At the AM05 level, tetragonal Fe5 Ni1 Si2 in P-4m2 shows a V/N of 10.6 Å3/atom.
In experiments on Cu3 Sn1 (Cmcm), the volume is 14.27 Å³/atom (293 K, diffraction). At the DFT-HSE06 level, tetragonal Cu3 Sn1 in I4/mmm shows a V/N of 14.4 Å3/atom.
According to DFT-r2SCAN, Ge6SiO8 in F-43m has a V/N of 16.0 Å3/atom.
At the DFT-r2SCAN level, Zr9Pd11 in I4/m (at 8 GPa) shows a V/N of 17.5 Å3/atom.
At the DFT-r2SCAN level, tetragonal Cd1 F4 Pb1 in P4/mmm (under an applied pressure of 10 GPa) shows a V/N of 13.8 Å3/atom.
At the DFT (LDA) level, trigonal As1 B3 P2 in P3m1 shows a V/N of 11.9 Å3/atom.
According to rMS-RPBEl, tetragonal Ge1 Pt1 Ti1 in P4/nmm ((001)-plane biaxial strain: +0.75%) has a V/N of 18.5 Å3/atom.
According to DFT-r2SCAN, monoclinic Al2 Ga2 N3 P1 in Cm (uniaxial strain ∥ [001]: -1%) has a V/N of 12.9 Å3/atom.
According to DFT-PBEsol, orthorhombic Mg1 S1 Te3 Zn3 in Amm2 (uniaxial strain ∥ [100]: +2%) has a V/N of 27.0 Å3/atom.
According to r2SCAN+rVV10, Sc2SnGeSb2Te8 in Pm has a V/N of 30.7 Å3/atom.
According to rSCAN, tetragonal Br2 H1 K1 in I4/mcm has a V/N of 27.5 Å3/atom.
According to DFT-PBEsol, orthorhombic GeO (germanous oxide) in Cmce has a V/N of 14.3 Å3/atom.
Experimentally, unstrained Pd1 Sn4 (Ccce) has a volume of 23.55 Å³/atom (diffraction). According to PET-MAD-S 1.6 (machine-learned potential), orthorhombic Pd1 Sn4 in Ccce (uniaxial strain ∥ [100]: +1%) has a V/N of 24.3 Å3/atom.
When unstrained Bi2O3 (Pccn) is measured, the volume is 17.62 Å³/atom (293 K, diffraction). At the CHGNet 0.3.0 (machine-learned potential) level, ε-bismuth sesquioxide ((001)-plane biaxial strain: -1.2%) (remark: doubtful: it relaxed to a cell whose proportions differ from the given one's by over 8%) shows a V/N of 19.7 Å3/atom.
At the MACE-MPA-0 (machine-learned potential) level, hexagonal Al2 Be1 P2 in P63/mmc shows a V/N of 17.2 Å3/atom.
At the DFT-r2SCAN level, monoclinic Pt1 Ru2 Si4 Ti1 in Pm shows a V/N of 14.3 Å3/atom.
At the MS2 level, YScInN3 in Imm2 shows a V/N of 12.9 Å3/atom.
According to r2SCAN+rVV10, WZrTe4 in Cmm2 has a V/N of 28.5 Å3/atom.
Measurements on SrZnO2 (Pnma) find a volume of 13.90 Å³/atom (diffraction). According to DFT-r2SCAN, rhombohedral SrZnO2 (strontium zincate) in R-3m has a V/N of 18.9 Å3/atom.
According to DFT-r2SCAN, cubic Co4 Ir1 Ta1 in F-43m (remark: doubtful) has a V/N of 12.3 Å3/atom.
At the DFT-r2SCAN level, Ni6AlTe2 in I4mm shows a V/N of 14.3 Å3/atom.
According to SevenNet-l3i5 (machine-learned potential), GeBi2Se4 in I-4m2 has a V/N of 28.2 Å3/atom.
According to DFT-PBEsol, tetragonal Fe1 Mn1 Ni1 Pt3 in P4mm (under an applied pressure of 2 GPa) (remark: not the ground state) has a V/N of 13.3 Å3/atom.
According to DFT-PBEsol, tetragonal Ag1 Au8 in I4/mmm (uniaxial strain ∥ [110]: +1%) has a V/N of 17.2 Å3/atom.